Calculated properties

| formula | symmetry | observed | method | remark | result |
|---|---|---|---|---|---|
| WSSe | P-3m1 | WSSe (P3m1): optical gap 1.9 eV (film, 1 layer, 0 K, photoluminescence) | HSE06@PBE | - | computed bandgap energy 1.29 eV |
| K2In | P6/mmm | - | WC | - | E_f 0.07 eV atom⁻¹ |
| FeRhPd2 | P4/mmm | - | TPSS | doubtful: it includes the strain energy of another functional's geometry | E_f -0.03 eV atom⁻¹ |
| CaH2S2 | P-3m1 | - | HSE06+BSE | - | binding energy of the lowest Q = 0 exciton 1.006 eV; lowest bright exciton energy 4.127 eV; n at 589 nm including e–h interaction 2.041 |